tetragonal LiAg<sub>2</sub>TaSe<sub>4</sub> in No. 82, -3% uniaxial strain along [100] | SG4 | E<sub>strain</sub> 1.564 meV/atom | uniaxial tensile stress (negative in compression) -0.632 GPa
orthorhombic SeO<sub>3</sub> in No. 63 | DFT (LDA) (remark: doubtful: it relaxed to a cell whose proportions differ from the given one's by over 8%) | theoretical bandgap 1.75 eV
rhombohedral Nb<sub>6</sub>Pt<sub>7</sub> in No. 166 | hybrid DFT (HSE06) | formation energy from the elements -0.55 eV per atom
Zn3S2Se in P63mc | DFT-PBEsol | mean atomic volume 20.3 A^3/atom
Sr2BiSbO2Te3 in Cm | DFT-PBEsol | formation energy from the elements -1.40 eV per atom
tetragonal Pt<sub>4</sub>Co<sub>4</sub>Al in No. 139 | SevenNet-0 (machine-learned potential) | mean atomic volume 13.4 A^3/atom
rhombohedral AgLuS<sub>2</sub> in No. 166 | DFT (r2SCAN) | mean atomic volume 20.7 A^3/atom
L10 CoNi in No. 123, started as P4/mmm | r²SCAN+SOC | electronic DOS in a window of about ±0.2 eV centered on the Fermi energy 0.729 states/eV per atom | maximum local spin moment 1.926 μB | maximum absolute local orbital moment 0.072 μB; vs measured: CoNi (alloy, Fm-3m): ordered moment 1.8 μB (for Co, neutron diffuse scattering)
trigonal PdAu<sub>3</sub>In<sub>6</sub> in No. 156 | MACE-MPA-0 (machine-learned potential) | mean atomic volume 23.8 A^3/atom
monoclinic Na<sub>4</sub>Y<sub>2</sub>ScInS<sub>8</sub> in No. 12, +3% biaxial strain in the (100) plane | DFT-PBEsol | optical transition energy (median) 5.318 eV | E<sub>strain</sub> 11.29 meV/atom | mean biaxial stress (tension positive) 2.758 GPa
Al2CoCu2 in I4/mmm | DFT-PBEsol | electronic DOS in a window of about ±0.2 eV centered on the Fermi energy 0.345 states/eV per atom | spin polarization ratio near the Fermi energy 9.58 % | maximum local spin moment 0.396 μB
monoclinic NiOF<sub>3</sub> in No. 12, -2.4% uniaxial strain along [010], other dimensions held | rVV10 (remark: doubtful: the cell isn't fully relaxed) | magnetic moment 0.40 μB/atom
tetragonal Sr<sub>6</sub>CSCl<sub>6</sub> in No. 123 | DFT-PBEsol | incompressibility 39 GPa
NpNi2Si2 in I4/mmm | hybrid DFT (HSE06) | electronic DOS in a window of about ±0.4 eV centered on the Fermi energy 0.547 states/eV per atom | maximum local spin moment 3.156 μB
tetragonal Sr<sub>4</sub>MgZn<sub>3</sub> in No. 139 | r²SCAN-L (remark: doubtful: it includes the strain energy of another functional's geometry) | formation energy from the elements -0.13 eV per atom
hexagonal Pt<sub>2</sub>Si<sub>3</sub> in No. 194, at 8 GPa | M06-SX | theoretical bandgap 0.00 eV
monoclinic Pt<sub>2</sub>SnSi in No. 11 | DFT (r2SCAN) | formation energy from the elements -0.62 eV per atom
In5P2AsSb2 in I-4m2 | DFT (r2SCAN) | incompressibility 54 GPa
α-SrSiO<sub>3</sub> in No. 15, -1.5% biaxial strain in the (010) plane | DFT-PBEsol | E<sub>strain</sub> 3.264 meV/atom | mean biaxial stress (tension positive) -2.195 GPa
monoclinic Au<sub>2</sub>HfSe<sub>3</sub> in No. 12 | hybrid DFT (HSE06) | formation energy from the elements -0.70 eV per atom
trigonal BaTeWO<sub>6</sub> in No. 143 | PET-OMat-S (machine-learned potential) | shear modulus (VRH average) 24.57 GPa | Young's modulus (Voigt–Reuss–Hill average) 63.46 GPa | second-order elastic constant C<sub>11</sub> 114.5 GPa | second-order elastic constant C<sub>12</sub> 63.58 GPa | second-order elastic constant C<sub>13</sub> 27.10 GPa | second-order elastic constant C<sub>33</sub> 50.76 GPa
Y3Lu3Al2N in Fmm2 | DFT-PBEsol | electronic DOS in a window of about ±0.2 eV centered on the Fermi energy 0.726 states/eV per atom | shear modulus (VRH average) 48.40 GPa | Young's modulus (Voigt–Reuss–Hill average) 118.1 GPa | Hill-averaged Poisson ratio 0.220 | speed of sound (longitudinal, polycrystalline) 4.388 km s⁻¹ | polycrystalline transverse sound velocity 2.630 km s⁻¹
C2H4N2O2 in P21/c, at 1.5 GPa | DD-RSH-CAM | theoretical bandgap 6.94 eV
tetragonal Fe<sub>5</sub>GaPb<sub>2</sub> in No. 139 | DFT (LDA) | formation energy from the elements 0.45 eV per atom
trigonal Ni<sub>2</sub>Sn<sub>3</sub> in No. 164 | SCAN | electronic DOS in a window of about ±0.2 eV centered on the Fermi energy 0.513 states/eV per atom
rhombohedral SnGe<sub>11</sub>Si<sub>2</sub> in No. 160 | MACE-MPA-0 (machine-learned potential) | mean atomic volume 23.7 A^3/atom
tetragonal NiW<sub>8</sub> in No. 139, on the lattice of TiW8 | SG4 | theoretical bandgap 0.00 eV
trigonal Ge<sub>2</sub>Sn<sub>3</sub>S<sub>6</sub>Se<sub>4</sub> in No. 156 | vdW-DF2 | mean atomic volume 25.9 A^3/atom
Sc3CoGa3Ge2 in P-62m | MACE-MPA-0 (machine-learned potential) | lowest ω<sub>opt</sub>(Γ) (< 0 if imaginary) 104.5 cm-1
tetragonal Mg<sub>4</sub>CuGa in No. 97, at 8 GPa | hybrid DFT (HSE06) | electronic DOS in a window of about ±0.2 eV centered on the Fermi energy 0.310 states/eV per atom
monoclinic Rb<sub>2</sub>Na<sub>3</sub>Br<sub>5</sub> in No. 12, -0.5% uniaxial strain along [001] | EV93 | theoretical bandgap 4.78 eV
monoclinic C<sub>6</sub>H<sub>14</sub>S<sub>5</sub> in No. 5, at 3 GPa | r²SCAN+D3(BJ) | mean atomic volume 9.7 A^3/atom